Calculated properties

Task: estimate the hybrid DFT (HSE06) result for tetragonal MnN (+2.4% (001) biaxial strain).
Answer: calculated energy gap 0.00 eV

Q: What does SevenNet-l3i5 (machine-learned potential) give for Ba3Sr2CaF6 in C2/m, #12 (remark: doubtful: it relaxed to a cell whose proportions differ from the given one's by over 8%)?
A: The θ_D from the mean sound velocity is 183.8 K.

Q: What does PBEsol on HSE06 bands + SOC give for InGaAl2N4 in I-4, #82 (+3% (001) biaxial strain)?
A: The directionally averaged electron mobility at room temperature is 817.5 cm²/Vs, the average electron mobility in the strained plane at room temperature is 856.6 cm²/Vs, the electron drift mobility at room temperature, perpendicular to the strain plane is 739.2 cm²/Vs, the hole mobility μ_h at room temperature (averaged over directions) is 38.75 cm²/Vs, the mean mobility of holes parallel to the strained plane at room temperature is 30.16 cm²/Vs and the hole mobility μ_h normal to the plane of strain at room temperature is 55.93 cm²/Vs.

Task: estimate the PET-OMAD-S (machine-learned potential) result for rock-salt ZrC (-3% (110) biaxial strain).
Answer: lowest zone-center optical phonon frequency (negative if imaginary) 414.3 cm⁻¹

Task: estimate the hybrid DFT (HSE06) result for Ba4CaTe5 in I4/mmm (+2.4% biaxial strain in the (110) plane).
Answer: calculated energy gap 2.30 eV

Task: estimate the DFT (PBEsol) result for Be6S5O in P31m, #157.
Answer: calculated energy gap 3.24 eV

Task: estimate the HSE12 result for SrAu5 in P6/mmm, #191 (remark: doubtful).
Answer: electronic DOS in a window of about ±0.2 eV centered on the Fermi energy 0.273 states/eV per atom

Q: What does DFT (PBEsol) give for Li4HfPtO6 in C2, #5?
A: The static dielectric constant ε_0 is 20.0.

Q: What does DFT (r2SCAN) give for CaSe3 in Pc, #7 (lattice fixed to that of BaSe3) (remark: doubtful: it relaxed to a cell whose proportions differ from the given one's by over 8%)?
A: The lowest zone-center optical phonon frequency (negative if imaginary) is 30.46 cm⁻¹.

Q: What does MS2 give for BaSrPdAg in F-43m, #216?
A: The electronic DOS in a window of about ±0.2 eV centered on the Fermi energy is 0.571 states/eV per atom and the Fermi velocity averaged over the Fermi surface is 5.376 10⁵ m/s.

Task: estimate the PBEsol+D3(BJ) result for Ga2Al3N5 in Imm2, #44 (at 20 GPa).
Answer: calculated smallest direct gap 3.385 eV
Measurements on Al0.6Ga0.4N (alloy, wurtzite, P63mc) find a band gap of 4.72 eV (film, 295 K, optical transmission).

Q: What does LDA (VWN) give for HfRu2Sn in Fm-3m, #225 (lattice fixed to that of TiRu2Sn)?
A: The electronic DOS in a window of about ±0.2 eV centered on the Fermi energy is 0.102 states/eV per atom.